{"compound": "vaterite LuBO3", "space_group": "C2/c", "method": "r2SCAN0", "formation enthalpy [eV atom⁻¹]": -3.41}
{"compound": "tetragonal Ni4Zn2AlGe(100) surface", "space_group": "P4/mmm", "system": "no spin", "method": "DFT (PBEsol)", "surface energy [J m-2]": 1.53}
{"compound": "Hf2TiW3", "space_group": "P63/mmc", "method": "r2SCAN meta-GGA", "calculated density [g/cm^3]": 14.61, "ΔE vs. competing phases [meV atom⁻¹]": 48, "cohesive energy (E_coh) [eV atom⁻¹]": 6.97, "DOS at the Fermi level [per eV per atom]": 0.91}
{"compound": "orthorhombic Li2WO4·H2O", "space_group": "Ama2", "method": "r2SCAN meta-GGA", "K0 [GPa]": 25}
{"compound": "trigonal Al35P36H3", "space_group": "P3m1", "method": "r2SCAN meta-GGA", "K0 [GPa]": 85}
{"compound": "BiMg3I3", "space_group": "I4132", "method": "r2SCAN+rVV10", "formation enthalpy [eV atom⁻¹]": -0.77}
{"compound": "monoclinic Li2Sr3Al2ON4(32-1) surface", "space_group": "P2_1/c", "method": "r2SCAN meta-GGA", "surface energy [J m-2]": 0.80}
{"compound": "Zn5SbO7F", "space_group": "P213", "method": "HSE06 hybrid DFT", "calculated bandgap energy [eV]": 3.37}
{"compound": "Sr3GeO", "space_group": "Pnma", "method": "HSE06 hybrid DFT", "calculated bandgap energy [eV]": 0.78}
{"compound": "Hf5NbS8", "space_group": "Pm", "method": "r2SCAN meta-GGA", "shear elastic modulus [GPa]": 45, "Young's modulus [GPa]": 115}
{"compound": "alpha-silver antimony disulfide", "space_group": "C2/c", "system": "Pd_{Ag} defect", "method": "the study of a defect (r2SCAN+rVV10, against HSE06's band edges)", "defect formation energy at mid-gap under the most favorable growth conditions [eV]": 1.06}
{"compound": "cubic Cu2MoO4", "space_group": "I-43d", "method": "r2SCAN+U", "calculated density [g/cm^3]": 3.42, "ΔE vs. competing phases [meV atom⁻¹]": 115}
{"compound": "cubic Co3CdN(110) surface", "space_group": "Pm-3m", "method": "r2SCAN meta-GGA", "surface energy [J m-2]": 1.72}
{"compound": "monoclinic Bi15NiTi15SbO56", "space_group": "C2", "method": "r2SCAN meta-GGA", "formation enthalpy [eV atom⁻¹]": -2.33}
{"compound": "KBF4", "space_group": "Ia-3d", "method": "r2SCAN meta-GGA", "V/N [Å^3/atom]": 15.4, "observed": "KBF4 (Pnma): volume = 13.90 Å³/atom (diffraction)"}
{"compound": "monoclinic Ta6S", "method": "r2SCAN meta-GGA", "V/N [Å^3/atom]": 17.5, "observed": "volume = 17.44 Å³/atom (diffraction)"}